{"compound": "NbTaSc2O8", "space_group": "P2, #3", "system": "-0.75% uniaxial deformation along [001]", "method": "GGA-PBE", "computed electronic band gap [eV]": 3.73}
{"compound": "trirutile cobalt(II) tantalate", "method": "SCAN", "magnetization M [Bohr magnetons per atom]": 0.33}
{"compound": "MoWSe4", "system": "atomically thin sheet, strained -0.5% along both in-plane axes", "method": "HSE", "computed minimum direct energy gap [eV]": 2.116}
{"compound": "MoP", "space_group": "I41md", "system": "on the lattice of TaP", "method": "r²SCAN", "average DOS within approximately ±0.2 eV of the Fermi level [states/eV per atom]": 0.620, "mean Fermi speed [10⁵ m/s]": 3.907}
{"compound": "Sn4SrBa3O12", "space_group": "Pmm2, #25", "method": "HSE06@PBE", "computed electronic band gap [eV]": 2.72}
{"compound": "Al2ZnNiZr2", "space_group": "C2/m, #12", "system": "biaxially strained by -3% in the (001) plane", "method": "PET-OMAD-S (machine-learned potential)", "average volume per atom [Å3/atom]": 15.9}
{"compound": "Ga5Al3Se6S2", "space_group": "P3m1", "method": "SevenNet-0+D3(BJ) (machine-learned potential)", "softest optical mode frequency at q = 0 (negative if unstable) [cm-1]": 10.93}
{"compound": "cubic perovskite rubidium niobate", "method": "GGA-PBEsol", "G_VRH [GPa]": 123.4, "polycrystalline Young's modulus (Hill) [GPa]": 303.7, "C11 [GPa]": 397.0, "C12 [GPa]": 83.55, "C44 [GPa]": 105.1}
{"compound": "TaNbCN", "space_group": "P-6", "system": "+0.75% biaxial strain in the (11-20) plane", "method": "GGA-PBE", "lattice constant a [Å]": 5.300, "unit-cell edge length c [Å]": 5.965, "volumetric mass density [g/cm^3]": 10.37, "average nearest-neighbour interatomic distance [Å]": 2.111, "minimum first-shell distance around N [Å]": 2.034, "largest N–ligand distance in the first coordination shell [Å]": 2.250}
{"compound": "Co", "space_group": "Fm-3m", "method": "r²SCAN", "average DOS within approximately ±0.2 eV of the Fermi level [states/eV per atom]": 0.682, "mean Fermi speed [10⁵ m/s]": 5.393, "spin polarisation in the vicinity of the Fermi level [%]": -64.91, "largest local spin magnetic moment μ_spin [Bohr magnetons]": 1.955, "experimental value": "Co (cubic close-packed (fcc), nanocrystalline, Fm-3m): ordered moment = 1.8 μB (film, 21.6 nm, for Co, 300 K, SQUID magnetometry)"}
{"compound": "face-centered cubic lutecium", "method": "PET-MAD-S 1.6 (machine-learned potential)", "G_VRH [GPa]": 13.72, "polycrystalline Young's modulus (Hill) [GPa]": 37.25, "C11 [GPa]": 50.84, "C12 [GPa]": 40.11, "C44 [GPa]": 25.20, "experimental value": "Lu (P63/mmc): shear modulus = 27.1 GPa, Young's modulus = 68.6 GPa"}
{"compound": "L12 Rh3Ta", "method": "PET-MAD-S 1.6 (machine-learned potential)", "softest optical mode frequency at q = 0 (negative if unstable) [cm-1]": 123.7}